Computed values

LiCuI2 (space group P4/mmm, No. 123) was studied in SevenNet-l3i5 (machine-learned potential), where its mean atomic volume equals 25.1 Å³/atom.

WMoS2Se2 (space group P3m1) (+2% uniaxial strain along [11-20]) was studied in GFN1-xTB (tight binding), where its mean atomic volume equals 18.5 Å³/atom.

Within EAM (force field), AlCu (space group Pmmn, No. 59) (remark: doubtful: it relaxed to a cell whose proportions differ from the given one's by over 8%) is found to have a mean atomic volume of 14.5 Å³/atom. As measured, AlCu (C2/m) has a volume of 14.03 Å³/atom (diffraction).

Cu3Ni3In2Sb2 (space group Pmm2, No. 25) (-1.2% biaxial strain in the (001) plane) was studied in DFT (PBEsol), where its mean atomic volume equals 15.8 Å³/atom.